{"formula": "cubic ZrSr6O8", "sg": "Fm-3m, cubic", "case": "+3% strain applied along the [111] axis", "xc": "vdW-DF3-opt2", "energy relative to the unstrained cell [meV/atom]": 6.590, "uniaxial stress, positive in tension [GPa]": 4.222}
{"formula": "orthorhombic scandium niobate (ScNbO4)", "sg": "Cmc2_1, orthorhombic", "xc": "PBEsol", "volume [Å³ per atom]": 12.6}
{"formula": "monoclinic TiGa3AlO8", "sg": "Cm, monoclinic", "case": "at 15 GPa", "xc": "r2SCAN+D3(BJ)", "volume [Å³ per atom]": 9.8}
{"formula": "cubic CmPd2", "sg": "Fd-3m, cubic", "xc": "HSE06", "remark": "not the ground state", "magnetic moment [μB per atom]": 2.39}
{"formula": "LiO", "sg": "P-62m", "case": "+1% uniaxial strain along [1-100]", "xc": "HSE06+BSE", "binding energy of the lowest direct exciton [eV]": 3.281}
{"formula": "cubic Lu2SrSe4", "sg": "Fd-3m, cubic", "xc": "r²SCAN", "lowest optical phonon at the zone centre (negative if imaginary) [cm⁻¹]": 44.45, "mean electronic relative permittivity": 5.113, "long-wavelength refractive index (mean over directions)": 2.261, "birefringence (extraordinary less ordinary index)": 0.000}
{"formula": "ZrRuAuZn", "sg": "I-4m2", "xc": "MACE-MPA-0 (machine-learned potential)", "bulk modulus [GPa]": 166}
{"formula": "monoclinic Al2MgSe3S", "sg": "Cm, monoclinic", "xc": "PBEsol", "mean electronic relative permittivity": 5.454, "long-wavelength refractive index (mean over directions)": 2.335}
{"formula": "hexagonal boron iodide (BI3)", "sg": "P6_3/m, hexagonal", "case": "at 8 GPa", "xc": "LDA", "lowest optical phonon at the zone centre (negative if imaginary) [cm⁻¹]": 56.80}
{"formula": "tetragonal AuTa", "sg": "P4/nmm, tetragonal", "xc": "r²SCAN", "lowest optical phonon at the zone centre (negative if imaginary) [cm⁻¹]": 47.13}
{"formula": "rhombohedral AlYCO", "sg": "R-3m, rhombohedral", "xc": "PBEsol", "remark": "without LO-TO splitting", "highest zone-center phonon [cm⁻¹]": 749}
{"formula": "D03 triiron silicide", "case": "-3.6% strain applied along the [110] axis", "xc": "r2SCAN+rVV10", "magnetic moment [μB per atom]": 1.68, "expt.": "unstrained Fe3Si (D0_3 (AlFe3 type), Fm-3m): saturation moment per atom 1.21 μB (6.5 K)"}
{"formula": "cubic PbPtYLi", "sg": "F-43m, cubic", "case": "in the LiYPtSn lattice", "xc": "PBEsol", "remark": "doubtful", "static dielectric constant": 28.6}
{"formula": "rhombohedral CuCa2O2Cl", "sg": "R-3m, rhombohedral", "xc": "M06", "theoretical band gap [eV]": 5.29}
{"formula": "trigonal GaTaTiC", "sg": "P-3m1, trigonal", "case": "(0001)-plane biaxial strain: +3%", "xc": "HISS", "volume [Å³ per atom]": 14.2}
{"formula": "monoclinic CrTiLi2S4", "sg": "P2/m, monoclinic", "xc": "SCAN", "remark": "doubtful: it includes the strain energy of another functional's geometry", "formation energy [eV per atom]": -1.48}
{"formula": "trigonal AsSeBr", "sg": "P3m1, trigonal", "xc": "HLE16", "mean electronic relative permittivity": 9.645, "long-wavelength refractive index (mean over directions)": 3.106}
{"formula": "monoclinic OsCs2O2F4", "sg": "C2/m, monoclinic", "xc": "TPSS", "remark": "doubtful", "electron effective mass [electron masses]": 4.31}
{"formula": "D022 Pt3Ta", "xc": "BEEF-vdW", "density of states within about 0.2 eV of the Fermi level [states/eV per atom]": 0.397, "mean Fermi velocity [10⁵ m/s]": 5.094}
{"formula": "trigonal W4Ti5", "sg": "P-3m1, trigonal", "xc": "PET-MAD-S 1.6 (machine-learned potential)", "shear modulus (Hill average) [GPa]": 17.80, "Young's modulus (Hill average) [GPa]": 51.53, "elastic constant C11 [GPa]": 200.6, "elastic constant C12 [GPa]": 149.8, "elastic constant C13 [GPa]": 142.6, "elastic constant C33 [GPa]": 210.0}
{"formula": "tetragonal Zr2HfYN", "sg": "P4/mmm, tetragonal", "xc": "MS2", "density of states within about 0.2 eV of the Fermi level [states/eV per atom]": 1.000}
{"formula": "rhombohedral barium orthovanadate (Ba3V2O8)", "sg": "R-3m, rhombohedral", "case": "at 8 GPa", "xc": "r²SCAN", "theoretical smallest direct gap [eV]": 4.465, "expt.": "Ba3V2O8 (R-3m) at ambient pressure: band gap 3.8 eV (powder, diffuse reflectance)"}
{"formula": "tetragonal zirconium germanate (ZrGeO4)", "sg": "I4_1/amd, tetragonal", "case": "(001)-plane biaxial strain: +0.5%", "xc": "optB88-vdW", "volume [Å³ per atom]": 12.3, "expt.": "unstrained ZrGeO4 (I41/a): volume 10.41 Å³/atom (diffraction)"}
{"formula": "orthorhombic CaO3", "sg": "Aea2, orthorhombic", "xc": "LDA", "lowest optical phonon at the zone centre (negative if imaginary) [cm⁻¹]": 79.91, "mean electronic relative permittivity": 3.407, "long-wavelength refractive index (mean over directions)": 1.846}
{"formula": "cubic Ni2Mn", "sg": "Fd-3m, cubic", "xc": "PBEsol", "remark": "not the ground state", "formation energy [eV per atom]": 0.05}
{"formula": "rhombohedral W5Mo2", "sg": "R-3m, rhombohedral", "case": "in the Ta2W5 lattice", "xc": "r²SCAN", "lowest optical phonon at the zone centre (negative if imaginary) [cm⁻¹]": 138.0}
{"formula": "orthorhombic chromium monophosphide (CrP)", "sg": "Cmcm, orthorhombic", "xc": "HSE06", "theoretical band gap [eV]": 0.00}
{"formula": "tetragonal MoNbN", "sg": "P4/nmm, tetragonal", "xc": "optB88-vdW", "density of states within about 0.2 eV of the Fermi level [states/eV per atom]": 0.321}
{"formula": "orthorhombic Al6P5As", "sg": "C222, orthorhombic", "xc": "LDA", "hole mass (harmonic mean over directions) [m_e]": 0.317}
{"formula": "orthorhombic BSeCl", "sg": "Amm2, orthorhombic", "case": "+2% strain applied along the [010] axis", "xc": "r2SCAN+D3(BJ)", "volume [Å³ per atom]": 24.9}
{"formula": "trigonal GaPSiSe", "sg": "P3m1, trigonal", "xc": "PET-OMat-S+D3(BJ) (machine-learned potential)", "formation energy [eV per atom]": -0.31}
{"formula": "rhombohedral ordered Ba2Si0.5Ge0.5", "sg": "R-3m, rhombohedral", "xc": "PBEsol", "volume [Å³ per atom]": 40.1}